{"formula": "BaTaNbO6", "sg": "Cm", "case": "-0.75% uniaxial strain along [001]", "xc": "r2SCAN", "unit-cell parameter a [Å]": 9.927, "lattice constant b [Å]": 3.908, "lattice parameter c [Å]": 7.802, "calculated density [g/cc]": 5.999, "mean nearest-neighbour (NN) spacing [Å]": 1.958, "shortest Ba nearest-neighbour distance [Å]": 2.622}
{"formula": "MnV₂O₄", "sg": "Fd3̄m", "case": "on the lattice of ZnV2O4", "xc": "r2SCAN+rVV10", "calculated energy band gap [eV]": 0.00}
{"formula": "Na₂TlBiI₃Br₃", "sg": "P1", "xc": "PBEsol+D3(BJ)", "remark": "doubtful: it includes the strain energy of another functional's geometry", "E_f [eV/atom]": -1.18}
{"formula": "AuInSb₂", "sg": "P4/mmm", "xc": "PET-OMat-S (machine-learned potential)", "volume per atom [A^3/atom]": 25.8}
{"formula": "Rh₄Pt", "sg": "I4/m", "case": "on the lattice of Rh4Ni", "xc": "HSE06", "DOS within ~0.2 eV of E_F [states/eV per atom]": 0.880}
{"formula": "Sr₃Hf₂PbO₉", "sg": "P3̄m1", "case": "on the lattice of Ba3Hf2PbO9", "xc": "r2SCAN", "remark": "without LO-TO splitting", "highest-frequency Γ mode without LO–TO splitting [cm^-1]": 793}
{"formula": "CsSrSb", "sg": "P4/nmm", "xc": "PBEsol", "conduction-band effective mass [m0]": 0.21}
{"formula": "WRu₂Ni", "sg": "P4/mmm", "xc": "r2SCAN-L", "volume per atom [A^3/atom]": 13.5}
{"formula": "CdZn₂Te₃", "sg": "Cmc2₁", "xc": "PBEsol", "v_t (polycrystal) [km/s]": 1.828, "Debye characteristic temperature from elastic data [K]": 196.2}
{"formula": "Ta₃TeS", "sg": "Cmcm", "xc": "vdW-DF-cx", "remark": "doubtful: it includes the strain energy of another functional's geometry", "E_f [eV/atom]": -0.50}
{"formula": "PbZnS₂", "sg": "Pmn2₁", "xc": "vdW-DF-cx", "conduction-band effective mass [m0]": 0.28}
{"formula": "Y₇ScO₄", "sg": "C2", "xc": "PBEsol", "E_f [eV/atom]": -1.99}
{"formula": "ordered Si₀.₃Ge₀.₇", "sg": "R3m", "case": "-2% biaxial strain in the (0001) plane", "xc": "r2SCAN", "out-of-plane strain ε_⊥ for the (0001) orientation [%]": 0.732}
{"formula": "Sn5S2Te3", "sg": "Cm", "xc": "r2SCAN", "remark": "without LO-TO splitting", "highest-frequency Γ mode without LO–TO splitting [cm^-1]": 209}
{"formula": "Nb2Pd", "sg": "Fmmm", "case": "-1% biaxial strain in the (100) plane", "xc": "HSE12s", "calculated energy band gap [eV]": 0.00}
{"formula": "ordered Ga₀.₄Al₀.₆P", "sg": "I4̄m2", "xc": "GFN1-xTB (tight binding)", "volume per atom [A^3/atom]": 21.8}
{"formula": "zinc-blende GaAs", "sg": "F-43m", "case": "+1% biaxial strain in the (110) plane", "xc": "GFN1-xTB (tight binding)", "total energy per atom referenced to zero strain [meV atom⁻¹]": 1.666, "average in-plane normal stress (+ tensile, − compressive) [GPa]": 1.093}
{"formula": "Pt₂CdB", "sg": "P3̄m1", "xc": "LDA", "E_f [eV/atom]": -0.22}
{"formula": "MgBe3O4", "sg": "P63mc", "xc": "mBEEF", "hole eff. mass (directional harmonic avg.) [m0]": 1.482, "ΔH_mix relative to BeO (P63mc) and MgO (P63mc) [meV atom⁻¹]": 75.74}
{"formula": "sodium indium tungstate (NaInW₂O₈)", "sg": "P3̄m1", "xc": "PBEsol", "remark": "doubtful", "conduction-band effective mass [m0]": 1.10}
{"formula": "BAlPSb", "sg": "R3m", "xc": "LDA", "v_t (polycrystal) [km/s]": 3.893, "Debye characteristic temperature from elastic data [K]": 481.6}
{"formula": "tetragonal strontium dicarbide", "sg": "I4/mmm", "measured": "volume = 19.09 Å³/atom (diffraction)", "xc": "HSE06", "volume per atom [A^3/atom]": 19.1}
{"formula": "CsAcTeSe", "sg": "R3m", "case": "-0.5% uniaxial strain along [11-20]", "xc": "PBEsol", "volume per atom [A^3/atom]": 40.7}
{"formula": "Cu3Au-type VIr₃", "case": "+3% uniaxial strain along [001]", "xc": "optB88-vdW", "calculated energy band gap [eV]": 0.00}
{"formula": "LaYO₄", "sg": "Cm", "xc": "PBEsol", "E_f [eV/atom]": -2.99}
{"formula": "MgTlP", "sg": "P4/nmm", "xc": "PET-OMAD-S (machine-learned potential)", "volume per atom [A^3/atom]": 23.2}
{"formula": "Fe₃Ge", "sg": "Pm3̄m", "case": "-0.8% biaxial strain in the (001) plane", "xc": "PBEsol", "remark": "without LO-TO splitting", "highest-frequency Γ mode without LO–TO splitting [cm^-1]": 290}
{"formula": "Sc₂TiN₂", "sg": "Immm", "xc": "r2SCAN+rVV10", "DOS within ~0.2 eV of E_F [states/eV per atom]": 0.577}
{"formula": "CaNi₃Al₂", "sg": "P6/mmm", "xc": "PBEsol", "elastic stiffness c33 [GPa]": 247.3, "elastic stiffness c44 [GPa]": 74.66, "isotropically averaged Drude plasma energy [eV]": 4.847, "free-carrier plasma energy in the ab plane [eV]": 2.627, "c-axis Drude plasma frequency [eV]": 7.528, "(ρλ)_avg over directions [10⁻¹⁶ Ω m²]": 14.48}
{"formula": "SrPtO₃", "sg": "Imma", "case": "-1% biaxial strain in the (100) plane", "xc": "MACE-MPA-0 (machine-learned potential)", "lowest zone-center optical phonon frequency (negative if imaginary) [cm^-1]": -52.89}
{"formula": "Ba2GeSe4", "sg": "Ama2", "xc": "HSE06", "calculated smallest valence-to-conduction band gap at the same k-point [eV]": 2.975}
{"formula": "BaCd₂S₃", "sg": "Immm", "xc": "N12", "remark": "without LO-TO splitting", "highest-frequency Γ mode without LO–TO splitting [cm^-1]": 256}